Simulation summary

Formula & Space group & lab value & Method & Result \\
\hline
orthorhombic Mo$_{2}$TiMgO$_{6}$ & Imm2, #44 & - & r²SCAN & crystal density 5.30 g/cm^3; E$_{hull}$ (compound itself excluded from the hull) 280 meV/atom; E$_{coh}$ per atom 5.76 eV atom⁻¹ \\
triclinic PdMgF$_{6}$ & P$\bar{1}$, #2 & - & r2SCAN+rVV10 & bulk elastic modulus 36 GPa \\
hexagonal Sn$_{3}$CuHf$_{5}$ & P6$_{3}$/mcm, #193 & - & GGA-PBEsol & volume 19.9 A^3/atom \\
rhombohedral CuK$_{2}$IO$_{6}$ & R3, #146 & - & r²SCAN & heat of formation -0.95 eV atom⁻¹ \\
orthorhombic Zn$_{4}$N$_{2}$IBr & Pmc2$_{1}$, #26 & - & GGA-PBE & volume 19.6 A^3/atom \\
UB2O6 & C2/c & formation enthalpy -2543 kJ/mol (298.15 K, reaction calorimetry) & r²SCAN & heat of formation -2.88 eV atom⁻¹ \\
hexagonal PaLiO$_{3}$ & P6$_{3}$/mmc, #194 & - & r²SCAN & elastic shear modulus 80 GPa; Young modulus 210 GPa \\
cubic Bi$_{4}$La$_{3}$Li$_{3}$ & I$\bar{4}$3d, #220 & - & HSE & calculated band gap E$_{g}$ 0.60 eV \\